Computed values

Q: What does PET-MAD-S 1.6 (machine-learned potential) give for tetragonal Pt5CuP in #123 (uniaxially strained by +2.4% along [100], zero transverse strain)?
A: The E(ε) − E(0) is 7.332 meV per atom and the stress along the uniaxial loading direction (positive for tension) is 6.431 GPa.

Q: What does DFT-PBEsol give for tetragonal CoNi2Ga3 in #123?
A: The formation energy per atom is -0.4 eV per atom.

Task: estimate the DFT-PBEsol result for monoclinic Ta2O5 in #12 (ε_[001] = +1.6%, uniaxial).
Answer: directionally averaged hole effective mass (harmonic mean) 1.260 m0, E(ε) − E(0) -0.018 meV per atom and stress along the uniaxial loading direction (positive for tension) 0.145 GPa

Task: estimate the rMS-RPBEl result for hexagonal LaNiSn in #194.
Answer: formation energy per atom -0.6 eV per atom

Task: estimate the r²SCAN+D3(BJ)-ATM result for monoclinic C8H18N2Te4 in #12.
Answer: formation energy per atom 0.0 eV per atom

Task: estimate the PET-MAD-S 1.6 (machine-learned potential) result for monoclinic W4GeC in #13 (remark: without LO-TO splitting).
Answer: ω_max(Γ) 692 1/cm

Task: estimate the hybrid DFT (HSE06) result for tetragonal LiAlSe2 in #140.
Answer: theoretical band gap E_g 3.3 eV
When LiAlSe2 (Pna21) is measured, the band gap is 3.6 eV (powder, optical band gap).

Task: estimate the PBEsol+DMFT result for orthorhombic La2CuO4 (+1.5% isotropic strain within the (001) plane).
Answer: maximum PM-phase persistent d-shell moment 0.789 μB and max. d-shell μ_inst 0.918 μB

Q: What does DFT (LDA) give for tetragonal SrTa2O6 in #123 (+2% isotropic strain within the (001) plane) (remark: doubtful)?
A: The directionally averaged hole effective mass (harmonic mean) is 1.443 m0.

Q: What does DFT-PBEsol give for rhombohedral Fe2PtNi3 in #166?
A: The volume per atom is 12 Å^3/atom.

Q: What does DFT-PBEsol give for orthorhombic Cr2Ir in #63 (+3% biaxial (001) strain at constant perpendicular cell length)?
A: The E(ε) − E(0) is 39.18 meV per atom and the mean in-plane stress (negative in compression) is 15.98 GPa.

Task: estimate the DFT (r2SCAN) result for monoclinic Li2InMnSe4 in #10.
Answer: volume per atom 20 Å^3/atom

Task: estimate the DFT-PBEsol result for triclinic ordered PtS1.5Te0.5 in #2 (at p = 2 GPa).
Answer: volume per atom 19 Å^3/atom

Q: What does mTASK give for monoclinic CH7P7O4 in #7?
A: The CBM effective mass is 3.29 m0.

Task: estimate the hybrid DFT (HSE06) result for monoclinic HfNiSi3 in #10 (+0.8% isotropic strain within the (100) plane).
Answer: theoretical band gap E_g 0.0 eV

Q: What does SCAN give for monoclinic ordered AgAl0.5Ga0.5O2 in #10?
A: The CBM effective mass is 0.42 m0.